First-principles data

DFT-r2SCAN run on δ-WN finished: atomic volume = 10.2 Å³ per atom; vs measured: volume 10.23 Å³/atom (diffraction)
DFT-r2SCAN run on orthorhombic KBeAs [Pnma] finished: atomic volume = 24.4 Å³ per atom